* zincblende BeSe (space group F-43m, No. 216): TASK calculated minimum direct energy gap 6.260 eV [measured: smallest direct gap = 5.5 eV (zincblende, direct gap at zone centre)]
* Co2Ni3Ag (space group P4/mmm, No. 123), +0.75% (001) biaxial strain: rVV10 net magnetization 0.87 μ_B/atom
* Ca2H3Br (space group P-3m1, No. 164): DFT-r2SCAN lowest q = 0 optical phonon frequency ν_opt (minus sign if imaginary) 102.4 1/cm, one-third of the trace of the high-frequency dielectric tensor 4.376, static refractive index n(0) averaged over directions 2.092
* delafossite LaCuO2 (space group R-3m, No. 166), +2% [11-20] uniaxial strain: WC volume 17.9 Å^3/atom [measured: unstrained LaCuO2 (R-3m): volume = 18.10 Å³/atom (diffraction)]
* Sc2ZnGeO6 (space group R3, No. 146): DFT-HSE06 volume 10.8 Å^3/atom
* Hf3TaAl2 (space group P-3m1, No. 164): DFT-r2SCAN DOS within ~0.4 eV of E_F 0.738 states/eV per atom, highest zone-center phonon frequency of the computed cell 318.1 1/cm
* ScAlO3 (space group P21/m), -3% biaxial strain in the (100) plane: DFT-r2SCAN volume 11.5 Å^3/atom [measured: unstrained ScAlO3 (Pnma): volume = 9.30 Å³/atom (diffraction)]
* Sc2In3YN6 (space group C2/m, No. 12): DFT-PBEsol lowest q = 0 optical phonon frequency ν_opt (minus sign if imaginary) 103.1 1/cm, one-third of the trace of the high-frequency dielectric tensor 9.060, lattice thermal conductivity (κ_xx + κ_yy + κ_zz)/3 at room temperature 7.424 W/mK, lattice thermal conductivity (κ_xx + κ_yy + κ_zz)/3 at room temperature with one isotope per element 7.427 W/mK, static refractive index n(0) averaged over directions 3.010
* Cu2SnTe3 (space group Imm2): r2SCAN+SOC volume 28.7 Å^3/atom
* Na2CdSiSeTe3 (space group Cm, No. 8): DFT-PBEsol (remark: doubtful) total (electronic + ionic) dielectric constant 11.2
* ScBiS (space group P4/nmm): DFT-PBEsol formation energy per atom -0.96 eV per atom
* Cs2Li4PSb (space group Pmm2, No. 25): DFT-PBEsol volume 27.5 Å^3/atom
* Mg2Cd2SeS3 (space group P1, No. 1): RS-DDH calculated band gap 3.06 eV
* stannite Cu2HgGeS4 (space group I-42m, No. 121), +1.12% shear deformation between [001] and [110]: DFT-PBEsol lowest q = 0 optical phonon frequency ν_opt (minus sign if imaginary) 44.65 1/cm
* Mn2CoZn (space group P4mm): DFT-HSE06 DOS within ~0.2 eV of E_F 0.315 states/eV per atom, spin polarisation of the electronic states near the Fermi level -25.74 %, highest spin moment of any atom 4.508 μB
* YErC4 (space group Cmmm, No. 65), in the LaYC4 lattice: HSEsol net magnetization 0.50 μ_B/atom
* Ag2AuSbTe4 (space group I-42m, No. 121): DFT-PBEsol formation energy per atom 0.04 eV per atom
* ScGa3InN5 (space group Imm2, No. 44): DFT-HSE06 highest zone-center phonon frequency of the computed cell 682.4 1/cm
* SbPO2F6 (space group P-1, No. 2): HSE06+D3(BJ) volume 14.5 Å^3/atom
* MgHfPtZn (space group F-43m, No. 216): MACE-MPA-0 (machine-learned potential) lowest q = 0 optical phonon frequency ν_opt (minus sign if imaginary) 88.30 1/cm
* CaMgGa3 (space group I-4m2, No. 119), in the CaZnGa3 lattice: HSE12 lowest q = 0 optical phonon frequency ν_opt (minus sign if imaginary) 99.05 1/cm
* CsNaMg2P2 (space group P4mm, No. 99): DFT-r2SCAN unit-cell edge length a 4.370 Å, length of lattice vector c 8.545 Å, volumetric mass density 2.711 g cm⁻³, avg. NN distance r_NN 2.857 Å
* Sc3Pd2Mg3Si (space group P-62m): DFT-PBEsol resistivity ρ at 300 K 44.1 μΩ·cm
* Ni2PdSn (space group Cmcm, No. 63): DFT-PBEsol bulk modulus B_0 185 GPa